DFT results

crystal; symmetry; system; method; remark; result; expt.
YTaBr8; P2; -; PBE+D3(BJ); doubtful; hole mass (harmonic mean over directions) 1.557 m_e; -
orthorhombic Ge1 Si1; Imm2, no. 44; neutral point defect Liᵢ, under -1.2% of biaxial strain in the (110) plane, 32-atom cell, Si-rich; DFT (PBEsol); doubtful: it includes the strain energy of another functional's geometry; formation energy 0.2 eV; -
KNaTe; Pnma; (001) surface, 18.5 Å film; rev-vdW-DF2; -; ionization energy 3.7 eV; -
3C-metallic silver; -; -; SCAN; -; density of states within about 0.4 eV of the Fermi level 0.281 states/eV per atom; -
monoclinic Ge3 O8 Si1; C2, no. 5; neutral point defect V_O (site 4 of 4), 24-atom cell; DFT (PBEsol); -; "calculated widest gap near the Fermi level 3.628 eV; calculated gap between filled and empty levels 3.628 eV"; -
MgAg2Cd; Fm-3m; neutral Cd-on-Ag antisite, 32-atom cell; DFT (PBEsol); -; density of states within about 0.4 eV of the Fermi level 0.264 states/eV per atom; -
cubic Co1 Si1 V1; F-43m, no. 216; -; r2SCAN meta-GGA; -; formation energy -0.5 eV per atom; -
rhombohedral Mg3 O7 Zn4; R3m, no. 160; neutral point defect V_Zn (site 2 of 4), 42-atom cell, from the pure elements; DFT (PBE); -; formation energy 5.4 eV; -
bcc elemental chromium; -; (110) facet, 16.1 Å film; RPBE; doubtful; density of states within about 0.2 eV of the Fermi level 0.854 states/eV per atom; -
PdNiSi2; Pmc21; Li substituting for Pd, 25% Li; DFT-LDA; -; density of states within about 0.4 eV of the Fermi level 0.284 states/eV per atom; -
orthorhombic Mo2 Si6 W1; C222, no. 21; (001) facet, 13.1 Å film; DFT (PBE); -; work function 4.2 eV; -
trigonal Hf1 Se2 Te2 Zr1; P3m1, no. 156; neutral point defect Hᵢ, 24-atom cell, from the pure elements; DFT (PBEsol); doubtful: it includes the strain energy of another functional's geometry; formation energy 0.7 eV; -
MgMn6Sn6; P6/mmm; -; r2SCAN meta-GGA; -; formation energy -0.1 eV per atom; -
CuPt-ordered Ga₂AsSb; -; point defect S_As, 1 in 7; PBE+D3; doubtful; density of states within about 0.4 eV of the Fermi level 0.117 states/eV per atom; -
monoclinic Al1 Ga2 In2 P5; Cm, no. 8; neutral point defect Cuᵢ, 30-atom cell; DFT-LDA; -; "calculated widest gap near the Fermi level 1.088 eV; calculated gap between filled and empty levels 0.000 eV"; -
orthorhombic Ba1 Ca1 O6 Zr2; Imm2, no. 44; (100) facet, 8.9 Å film; rigid-ion Morse (force field); -; surface energy 2.0 J/m²; -
orthorhombic S3 Se1 Zn4; Amm2, no. 38; neutral point defect V_Se, 48-atom cell, from the pure elements; DFT (PBEsol); doubtful: it includes the strain energy of another functional's geometry; formation energy 3.3 eV; -
WTa; Cmmm; (010) surface, 13.7 Å film; PET-MAD-S 1.6 (machine-learned potential); -; surface energy 2.9 J/m²; -
monoclinic S2 Se2 Sn1 Ti1; P2/m, no. 10; free-standing 2D crystal, 1 layer; MS2; -; work function 5.9 eV; -
WGeSi; -; (110) film, about 14 Å thick, with Pt for the outermost Ge; r2SCAN meta-GGA; -; density of states at the Fermi level 0.352 states/eV per atom; -
Cs3Rb3Cl3IBr2; Cmm2; Se substituting for Br, 1 in 6; DFT (PBEsol); -; substitution energy 2.9 eV; -
MgTe; F-43m; -; HSE03; -; calculated band gap 3.1 eV; band gap 3.67 eV (2 K)
orthorhombic lead dibromide; Cmce, no. 64; free-standing 2D crystal, 1 layer; DFT (PBE); -; electron affinity 4.2 eV; -
Au2O; Pn-3m; neutral Au interstitial, 24-atom cell; r2SCAN meta-GGA; -; largest shift of a host atom 1.529 Å; -
SrGe2; P-3m1; Ca substituting for Sr, 1 in 9; DFT (PBEsol); doubtful: it includes the strain energy of another functional's geometry; substitution energy 0.2 eV; -
monoclinic Al1 Ga1 In1 O6 Sc1; Cm, no. 8; -; DFT (PBEsol); -; elastic Debye temperature 527.7 K; -
K2PdAs2; Cmcm; (100) surface, 6.6 Å film; r2SCAN meta-GGA; -; ionization energy 1.8 eV; -
tetragonal tin(II) oxide; -; free-standing 2D crystal, 2 layers; DFT-LDA; -; ionization energy 4.8 eV; SnO (P4/nmm): ionisation energy 4.65 eV (film, p-type, measured in air, photoelectron spectroscopy in air)
rhombohedral Al2 As1 Sb1; R3m, no. 160; -; HSE06@PBE; -; "calculated widest gap near the Fermi level 0.952 eV; calculated gap between filled and empty levels 0.952 eV"; -
tetragonal Au3 Pd1; I4/mmm, no. 139; (100) facet, 8.1 Å film; DFT (PBEsol); -; work function 5.3 eV; -
monoclinic Al4 As2 Ga1 P3; Cm, no. 8; neutral point defect P_As (next to 1 Al and 3 Ga), 30-atom cell; PBE0@PBE; -; "calculated widest gap near the Fermi level 2.530 eV; calculated gap between filled and empty levels 2.530 eV"; -
trigonal As1 Ga3 Sb2; P3m1, no. 156; neutral point defect V_Ga (next to 4 Sb), 24-atom cell; DFT (PBEsol); -; "mean outward shift of the defect site's first shell of neighbours -0.374 Å; largest shift of a host atom 0.401 Å"; -